Calculated properties

crystal & symmetry & system & experiment & theory & remark & result \\
\hline
yttrium orthoscandate (YScO$_{3}$) & P6$_{3}$/mmc & - & - & PW91 & - & average electron effective mass 0.92 m₀ \\
TiWAl$_{4}$ & F$\bar{4}$3m & - & - & PBE & - & mean atomic volume 15.3 A^3/atom \\
ScSbSe2Te & - & sheet & - & PBE+D3(BJ) & doubtful & valence band maximum below the vacuum level 4.59 eV \\
indium(II) selenide (InSe) & - & freestanding sheet & - & PBE+D3 & doubtful: it includes the strain energy of another functional's geometry & E$_{f}$ -0.48 eV per atom \\
Sr2SeS & P4/mmm & 1 + 1 superlattice & - & PET-MAD-S 1.6+D3(BJ) (machine-learned potential) & - & mean atomic volume 28.7 A^3/atom \\
Pt2SeTe & - & sheet & - & PBE+D3(BJ) & - & unit cell dimension a 3.829 Å; mean nearest-neighbour (NN) spacing 2.526 Å; thickness t measured between outermost atomic centres 4.002 Å \\
TiPtSe$_{2}$Te$_{2}$ & P3m1 & superlattice period 1 + 1 & - & PET-MAD-S 1.6 (machine-learned potential) & - & Hill-averaged shear modulus G$_{H}$ 18.32 GPa; E$_{Hill}$ 46.16 GPa; C$_{11}$ 91.80 GPa; C$_{12}$ 26.95 GPa; C$_{13}$ 16.52 GPa; C$_{33}$ 30.31 GPa \\
ordered InSe$_{0.5}$S$_{0.5}$ & - & freestanding sheet & - & PBE+D3(BJ) & - & E$_{f}$ -0.46 eV per atom \\
FeBr2 & - & sheet, two layers, turned 180°, Br over a deeper Br & - & LDA & - & net magnetization 1.33 μB/atom \\
Ti$_{2}$Te$_{2}$P & - & freestanding sheet, bilayer, one layer rotated by 180°, Te directly above P & - & LDA (VWN) & - & DOS near E$_{F}$ (about ±0.2 eV) 0.477 states/eV per atom \\
WMoSe$_{2}$S$_{2}$ & P3m1 & - & WMoSe2S2 (alloy, P63/mmc): optical gap = 1.74 eV (nanostructure, UV-Vis absorbance) & HSE06@PBE & - & calculated band gap 1.28 eV \\
MgZnCd$_{2}$O$_{4}$ & P$\bar{4}$m2 & superlattice period 1 + 1 & - & PBEsol & - & E$_{f}$ -1.53 eV per atom \\
hcp aluminium & - & - & Al (Fm-3m): volume = 16.41 Å³/atom (diffraction) & PBEsol & - & mean atomic volume 16.3 A^3/atom \\
Co$_{3}$Ag & P6$_{3}$/mmc & - & - & PBE & - & net magnetization 1.31 μB/atom \\
Mg$_{6}$O$_{4}$SeS & P$\bar{3}$m1 & superlattice period 1 + 1 & - & PBEsol & - & DOS near E$_{F}$ (about ±0.4 eV) 0.044 states/eV per atom \\
platinum(IV) selenide (PtSe$_{2}$) & - & freestanding sheet & - & PBE & - & valence band maximum below the vacuum level 5.59 eV \\
HfSTe & - & freestanding sheet, bilayer, one layer rotated by 180°, Te directly above Hf & - & optB86b-vdW & - & DOS near E$_{F}$ (about ±0.2 eV) 0.221 states/eV per atom \\
Y$_{2}$AlGaN$_{4}$ & P3m1 & superlattice period 2 + 2 & - & HSE06@PBE & - & calculated band gap 2.20 eV \\
BaAl4 & I4/mmm & - & - & PBEsol & - & DOS near E$_{F}$ (about ±0.4 eV) 0.290 states/eV per atom \\
platinum (Pt) & P6$_{3}$/mmc & - & Pt (Fm-3m): volume = 15.09 Å³/atom (diffraction) & PBE & - & mean atomic volume 15.7 A^3/atom \\
ZrSSe & - & freestanding sheet & - & r²SCAN+rVV10 & doubtful & valence band maximum below the vacuum level 6.26 eV \\
ordered GaP$_{0.75}$As$_{0.25}$ & Amm2 & - & GaP0.75As0.25 (alloy, F-43m): band gap = 2.12 eV (300 K, indirect, single-crystal epitaxial film, optical measurement) & GW (G0W0 from PBE) & - & calculated band gap 1.87 eV \\
PbTl$_{2}$GeTe$_{2}$ & - & freestanding sheet, bilayer, one layer rotated by 180°, Te directly above Pb & - & optB88-vdW & - & DOS near E$_{F}$ (about ±0.2 eV) 0.129 states/eV per atom; binding energy per unit area between the two layers 0.332 J/m^2 \\
HfSSe & P3m1 & - & - & PBE+D3(BJ) & - & calculated band gap 0.54 eV \\